{"formula": "Pt4AuCu", "sg": "P4/mmm", "case": "neutral Au_Pt (next to 4 Cu and 8 Pt), supercell size: 24 atoms", "xc": "r²SCAN", "density of states N(E) averaged over approximately EF ± 0.4 eV [states/eV per atom]": 0.966}
{"formula": "Zr2PtGa3", "sg": "P63/mmc", "case": "neutral v_Pt, supercell size: 36 atoms", "xc": "r²SCAN", "density of states N(E) averaged over approximately EF ± 0.4 eV [states/eV per atom]": 0.742}
{"formula": "C15 LaRh2", "case": "Fe_Rh, on 1 of 16 sublattice sites", "xc": "OFR2", "remark": "doubtful", "density of states N(E) averaged over approximately EF ± 0.4 eV [states/eV per atom]": 0.658}
{"formula": "Al2O3", "sg": "P21/c", "case": "(001) surface, 5.0 Å film", "xc": "GGA-PBEsol", "conduction band minimum below the vacuum level [eV]": 3.2, "expt.": "Al2O3 (phase not stated): electron affinity 1 eV"}
{"formula": "MnI4", "sg": "P-1", "case": "neutral Mn_i, supercell size: 30 atoms", "xc": "HSE", "remark": "doubtful: the k-mesh, or the interpolation on it, may be too coarse", "theoretical energy separation between the highest filled and lowest empty states [eV]": 0.150}
{"formula": "Ba2PbRuO6", "sg": "I4/m", "case": "neutral Pb_Ba, supercell size: 30 atoms", "xc": "r²SCAN", "average outward breathing displacement of the defect's nearest neighbours [Å]": -0.002, "maximum displacement of a host atom from its unrelaxed position [Å]": 0.387}
{"formula": "Sr3NbAl2O9", "sg": "P-3m1", "case": "La_Sr (site 2 of 2), 11.1% La doping", "xc": "r²SCAN", "unit-cell parameter a [Å]": 5.456, "c-axis length [Å]": 6.714, "average distance from the impurity site to the 12 nearest atoms [Å]": 2.698, "change in cell volume per atom [%]": -0.019}
{"formula": "hexagonal close-packed aluminium", "case": "Hg_Al, on 1 of 48 sublattice sites", "xc": "AM05", "density of states N(E) averaged over approximately EF ± 0.4 eV [states/eV per atom]": 0.429}
{"formula": "Cu4Ag2PdIn3Sn2", "sg": "Pm", "xc": "PET-OMAD-S (machine-learned potential)", "formation energy [eV per atom]": 0.0}
{"formula": "Fe3Ge", "sg": "Fm-3m", "xc": "r2SCAN+rVV10", "remark": "doubtful: it includes the strain energy of another functional's geometry", "formation energy [eV per atom]": 0.0}
{"formula": "hexagonal cesium trichlorovanadate(II)", "sg": "P63/mmc", "xc": "HISS", "remark": "not the ground state", "theoretical electronic band gap [eV]": 4.5}
{"formula": "Cs2KRhF6(110) slab", "sg": "Fm-3m", "case": "12.7 Å thick", "xc": "r²SCAN", "surface formation energy [J/m2]": 0.4}
{"formula": "W3GeSi5(110) slab", "sg": "I4mm", "case": "9.1 Å thick", "xc": "HSE", "remark": "doubtful: it includes the strain energy of another functional's geometry", "surface formation energy [J/m2]": 2.5}
{"formula": "nickel monoselenide", "sg": "P-3m1", "case": "2D slab, 1L", "xc": "r2SCAN+rVV10", "formation energy [eV per atom]": -0.2}
{"formula": "Cu4O3", "sg": "I41/amd", "xc": "r2SCAN+rVV10", "density of states N(E) averaged over approximately EF ± 0.4 eV [states/eV per atom]": 0.163, "spin polarization near the Fermi level [%]": -8.81, "largest atomic spin magnetic moment [μB]": 0.627, "expt.": "ordered moment 0.46 μB (for Cu, on Cu²⁺, the only magnetic site, by neutron diffraction, on a natural single crystal)"}
{"formula": "BaAgBi", "sg": "P-6m2", "case": "As_Bi, 25% As doping", "xc": "r²SCAN", "density of states N(E) averaged over approximately EF ± 0.4 eV [states/eV per atom]": 0.120}
{"formula": "AuCu3Al2(001) slab", "sg": "I41/amd", "case": "5.7 Å thick", "xc": "EAM (force field)", "surface formation energy [J/m2]": 1.2}
{"formula": "AgGa7", "sg": "Fm-3m", "case": "Ge_Ga (next to 12 Ga), on 1 of 28 sublattice sites", "xc": "r²SCAN", "unit-cell parameter a [Å]": 8.261, "average distance from the impurity site to the 12 nearest atoms [Å]": 2.919, "change in cell volume per atom [%]": 0.237}
{"formula": "Ba2Sc2Sb2P(100) slab", "sg": "I4/mmm", "case": "7.4 Å thick", "xc": "HSE", "density of states N(E) averaged over approximately EF ± 0.2 eV [states/eV per atom]": 0.403}
{"formula": "BaMnP(100) slab", "sg": "P4/nmm", "case": "3.8 Å thick", "xc": "r²SCAN", "WF [eV]": 3.2}
{"formula": "rubidium hexafluorohafnate(IV)", "sg": "P-3m1", "case": "Na_Rb, on 1 of 6 sublattice sites", "xc": "DFT-LDA", "remark": "doubtful: it includes the strain energy of another functional's geometry", "substitution energy [eV]": 0.9}
{"formula": "RbLiSnF6", "sg": "P312", "case": "neutral H_i, supercell size: 27 atoms", "xc": "HSE", "remark": "doubtful: two programs disagree under PBEsol", "largest atomic spin magnetic moment [μB]": 0.173}
{"formula": "Cu2CdGeTe4", "sg": "I-42m", "case": "Rh substituting for Cd, 1 in 4", "xc": "r²SCAN", "unit-cell parameter a [Å]": 6.161, "c-axis length [Å]": 11.84, "average distance from the impurity site to the 4 nearest atoms [Å]": 2.562, "change in cell volume per atom [%]": -2.002}
{"formula": "YAuBi2", "sg": "C2/m", "case": "Pt substituting for Au, 1 in 8", "xc": "GGA-PBEsol", "density of states N(E) averaged over approximately EF ± 0.4 eV [states/eV per atom]": 0.463}
{"formula": "Ba3Au3Ag2", "sg": "Cmcm", "xc": "r2SCAN+D3(BJ)-ATM", "formation energy [eV per atom]": -0.6}
{"formula": "SrPd2SnAs", "sg": "Cmme", "case": "Pb_As, on 1 of 6 sublattice sites", "xc": "AM05", "remark": "doubtful: it includes the strain energy of another functional's geometry", "substitution energy [eV]": 0.9}
{"formula": "Fe2P-type Pt2Ge", "sg": "P-62m", "case": "Pd substituting for Pt (10-fold site), 5.56% Pd", "xc": "r²SCAN", "remark": "doubtful", "density of states N(E) averaged over approximately EF ± 0.4 eV [states/eV per atom]": 0.206}
{"formula": "HgZn2Se2Te", "sg": "P3m1", "case": "neutral Se_Hg, 24-atom supercell, referenced to the pure elements", "xc": "vdW-DF-C09", "remark": "doubtful: it includes the strain energy of another functional's geometry", "formation energy [eV]": 1.7}
{"formula": "CsRbOsO4", "sg": "I-4", "case": "(100) surface, 6.6 Å film", "xc": "mBEEF", "conduction band minimum below the vacuum level [eV]": 2.4}
{"formula": "Ru2Co3Ni(11-20) slab", "sg": "P3m1", "case": "3.9 Å thick", "xc": "r²SCAN", "theoretical electronic band gap [eV]": 0.0}
{"formula": "CaMg4Ag2", "sg": "P42/mnm", "case": "(001) surface, 4.5 Å film", "xc": "GGA-PBEsol", "surface formation energy [J/m2]": 0.9}
{"formula": "MoCo3", "sg": "Pmmn", "case": "(100) surface, 6.0 Å film", "xc": "r²SCAN", "remark": "doubtful", "WF [eV]": 4.8}